{"formula": "K₂Mg(SeO₃)₂", "sg": "R3̄m", "xc": "DFT (r2SCAN)", "E_form [eV/atom]": -1.72}
{"formula": "Rb₃BS₃", "sg": "P2₁/c", "experiment": "volume = 29.69 Å³/atom (diffraction)", "xc": "r2SCAN+rVV10", "volume [A^3/atom]": 29.0}
{"formula": "yttrium fluorosulfide (YSF)", "sg": "P3̄m1", "experiment": "YSF (P63/mmc): volume = 19.75 Å³/atom (diffraction)", "xc": "DFT (r2SCAN)", "volume [A^3/atom]": 19.5}
{"formula": "Ga₃InAs₄/GaAs heterostructure with a cation-first interface and +0.7% strain in GaAs", "xc": "DFT-PBEsol", "magnitude of the lattice strain in the barrier layer [%]": 1.16}
{"formula": "SiC: 4H-SiC with 3 Cl and 1 Si added, in charge state +2, structure 55e6db", "xc": "PBEsol", "energy relative to the initial configuration [eV]": -3.19}
{"formula": "CsZnVO4", "sg": "Pna21", "xc": "a hybrid's calculation of manganese's light (HSE06 ΔSCF on r2SCAN+U's structure, scaled to measurement)", "Mn²⁺ emission energy [eV]": 1.91}
{"formula": "Rh₃Pt/Rh(111) surface", "xc": "RPBE with the computational hydrogen electrode", "overpotential for O₂ reduction [V]": 1.10}
{"formula": "La₂MgGa₂ intermetallic", "sg": "P4/mbm", "xc": "DFT-PBEsol", "calculated density [g/cc]": 5.66, "Fermi-level density of states [per eV per atom]": 1.29}
{"formula": "MgTe–ZnTe alloy (45% ZnTe) doped with Li to 10^17.35 cm⁻³ and grown at 700 °C at anion share 1", "xc": "r2SCAN", "log₁₀ of the hole density in cm⁻³": 17.28, "base-10 logarithm of the compensating charge per cubic centimeter": 13.42, "chemical potential excess over saturation [eV]": -0.842}
{"formula": "lithium indium oxide Li₄In₂O₅", "sg": "Cmmm", "xc": "DFT (r2SCAN)", "volume [A^3/atom]": 11.0}
{"formula": "crystal of CuInSe₂ grown at anion share 1, copper share 0.86 and a temperature of 350 °C, with zinc doping of 10^15 per cm³", "xc": "HSE (33% exact exchange) defect energies with mass action", "log₁₀ of the hole density in cm⁻³": 17.78, "base-10 logarithm of the compensating charge per cubic centimeter": 13.12, "chemical potential excess over saturation [eV]": -0.739}
{"formula": "cesium copper niobium telluride Cs₃Cu₃Nb₂Te₈", "sg": "C2/c", "xc": "hybrid DFT (HSE06)", "theoretical minimum vertical gap between the valence and conduction bands [eV]": 2.00}
{"formula": "LaPtInGe", "sg": "Immm", "xc": "DFT (r2SCAN)", "magnetic moment [μB per atom]": 0.00}
{"formula": "type-A NiSi₂/Si interface with Co first and a doping concentration of 3 × 10²⁰ cm⁻³", "xc": "DFT-PBEsol", "work per unit area to separate the interface into two free surfaces [J/m2]": 2.47}
{"formula": "MgAu2I4", "sg": "I41/a", "xc": "r2SCAN+rVV10", "volume [A^3/atom]": 36.5}
{"formula": "BaMo4P4", "sg": "Cmmm", "xc": "DFT-PBE", "volume [A^3/atom]": 19.5}
{"formula": "zavaritskite (bismuth oxyfluoride)", "xc": "r2SCAN+rVV10", "E_form [eV/atom]": -2.01}
{"formula": "Lu₃CSb", "sg": "Pm3̄m", "case": "(100) slab", "xc": "DFT (r2SCAN)", "r2SCAN-calculated energy of nondissociative adsorption of H₂ [eV]": -0.24}
{"formula": "behierite (tantalum borate)", "experiment": "density = 7.86 g/cm³ (behierite)", "xc": "DFT (r2SCAN)", "calculated density [g/cc]": 8.00, "energy relative to the most stable decomposition products [meV atom⁻¹]": -68, "E_coh per atom [eV/atom]": 7.18}
{"formula": "Sr₄Ca₂Se₃Cl₆", "sg": "C2/m", "xc": "r2SCAN+rVV10", "calculated density [g/cc]": 3.47, "energy relative to the most stable decomposition products [meV atom⁻¹]": 53, "E_coh per atom [eV/atom]": 4.53}
{"formula": "rosiaite-type lead metaantimonate", "experiment": "band gap = 3.54 eV (powder, UV-vis diffuse reflectance)", "xc": "HSE06+D3", "theoretical energy band gap [eV]": 3.40}
{"formula": "NpOSe", "sg": "P4/nmm", "case": "species: Se", "xc": "DFT (r2SCAN)", "energy cost of selenium loss to the elemental solid [eV per Se atom]": 0.98, "first-stage gravimetric selenium release capacity [%]": 5.9}
{"formula": "HfVCrGa₄ intermetallic", "sg": "I4̄m2", "xc": "DFT (r2SCAN)", "E_form [eV/atom]": -0.32}
{"formula": "CsSbO₂", "sg": "C2/c", "xc": "r2SCAN+rVV10", "E_form [eV/atom]": -1.68}